Computed values

cubic Tl4AsBi3 (space group P-43m) was studied in SevenNet-0 (machine-learned potential) (remark: without LO-TO splitting), where its highest-frequency Γ mode without LO–TO splitting equals 155 cm-1.
Cu2AlBSe4 (space group I-4) (-1.5% uniaxial strain along [001]) was studied in PET-MAD-S 1.6 (machine-learned potential) (remark: without LO-TO splitting), where its highest-frequency Γ mode without LO–TO splitting equals 528 cm-1.
Within PET-MAD-S 1.6 (machine-learned potential), tetragonal CsSrH2F (space group P4/mmm) (at 0.5 GPa) (remark: without LO-TO splitting) is found to have a highest-frequency Γ mode without LO–TO splitting of 1096 cm-1.
full-Heusler MnCo2Al (ε_biax = +0.8% in the (001) plane) was studied in DFT (r2SCAN) (remark: without LO-TO splitting), where its highest-frequency Γ mode without LO–TO splitting equals 355 cm-1.
trigonal Sn2HfS3Se3 (space group P3m1) was studied in PET-OMat-S+D3(BJ) (machine-learned potential) (remark: without LO-TO splitting), where its highest-frequency Γ mode without LO–TO splitting equals 328 cm-1.
LaNiBi (space group F-43m) was studied in AM05 (remark: without LO-TO splitting), where its highest-frequency Γ mode without LO–TO splitting equals 143 cm-1.
trigonal ZrV5O3 (space group P31m) was studied in PET-OMat-S (machine-learned potential) (remark: without LO-TO splitting), where its highest-frequency Γ mode without LO–TO splitting equals 448 cm-1.
Within r2SCAN+D3(BJ), Nb3VO10 (space group Pm) (remark: without LO-TO splitting) is found to have a highest-frequency Γ mode without LO–TO splitting of 999 cm-1.
Within optB88-vdW, rhombohedral La2AsBi (space group R-3m) (remark: without LO-TO splitting) is found to have a highest-frequency Γ mode without LO–TO splitting of 141 cm-1.
rhombohedral HfSe2 (space group R-3m) was studied in optB88-vdW (remark: without LO-TO splitting), where its highest-frequency Γ mode without LO–TO splitting equals 211 cm-1.
Within DFT (r2SCAN), tetragonal SrCl2 (space group P4_2/mnm) (remark: without LO-TO splitting) is found to have a highest-frequency Γ mode without LO–TO splitting of 235 cm-1.
Within DFT (r2SCAN), CsKH2 (space group R3m) (on the lattice of RbKH2) (remark: without LO-TO splitting) is found to have a highest-frequency Γ mode without LO–TO splitting of 818 cm-1.
Within DFT (r2SCAN), hexagonal Ga2S3 (ε_biax = +1% in the (0001) plane) (remark: without LO-TO splitting) is found to have a highest-frequency Γ mode without LO–TO splitting of 404 cm-1. Experimentally, unstrained Ga2S3 (Cc) has a highest zone-centre phonon of 411 cm⁻¹ (powder, infrared spectroscopy).
Within HSE06+D3, triclinic C2INO (space group P-1) (remark: without LO-TO splitting) is found to have a highest-frequency Γ mode without LO–TO splitting of 2369 cm-1.
Within MACE-MPA-0 (machine-learned potential), cubic PtAg3 (space group Pm-3m) (-1% uniaxial strain parallel to [001]) (remark: without LO-TO splitting) is found to have a highest-frequency Γ mode without LO–TO splitting of 163 cm-1.
tetragonal ordered Zr2Ge0.5Si0.5 (space group I422) ((100) biaxial strain, ε_∥ = -4.5%, ε_⊥ = 0) was studied in hybrid DFT (HSE06) (remark: without LO-TO splitting), where its highest-frequency Γ mode without LO–TO splitting equals 373 cm-1.